SbB3O6 [No. 5], NM calculation | r²SCAN+rVV10 | density ρ: 3.89 g cm⁻³ | atomisation energy per atom: 6.20 eV atom⁻¹
Pd7CoSe8 [No. 81] | r²SCAN | formation energy from the elements: -0.34 eV atom⁻¹
Sn2CoO2F3 [No. 14] | r²SCAN+U+rVV10 | average volume per atom: 14.5 Å3/atom
SnAlO2 [No. 14] | r²SCAN+rVV10 | density ρ: 5.40 g cm⁻³ | energy above the lowest-energy combination of other phases: 71 meV per atom | atomisation energy per atom: 5.63 eV atom⁻¹ | DOS at the Fermi level: 0.07 per eV per atom
BaFe12O19 (barium ferrite) [No. 186] | HSE | average volume per atom: 10.9 Å3/atom [expt.: BaFe12O19 (P63/mmc): volume 10.55 Å³/atom (diffraction)]
TiTaNb3Te2Se6 [P63/mmc], (0001) surface, another cut | GGA-PBEsol | surface energy per unit area: 0.77 J m-2
Sn2InV9 [No. 123], (111) facet | r²SCAN | surface energy per unit area: 1.79 J m-2
CaSeO4 [Imma] | DD-r²SCANH with spin-orbit coupling | DD-r2SCANH minimum direct gap minus fundamental gap: 0.30 eV
RhVO4 [Pnc2] | SCAN | incompressibility: 221 GPa
NaFe4N4 [P-3m1] | r²SCAN+DMFT at 600 K with a fixed double counting, paramagnetic | E_g (DMFT, paramagnetic): 0.0 eV | largest DMFT instantaneous on-site magnetic moment (z component): 2.15 μ_B | largest screened local moment along one axis from paramagnetic DMFT: 1.02 μ_B
Hf4S5 [Pm] | r²SCAN+rVV10 | average volume per atom: 18.4 Å3/atom
t-zirconium oxide | r²SCAN+rVV10 | density ρ: 6.09 g cm⁻³ | atomisation energy per atom: 7.67 eV atom⁻¹ [expt.: density 6.1 g/cm³ (tetragonal, theoretical density); ZrO2 (phase not stated): cohesive energy 7.573 eV per atom (heats of formation)]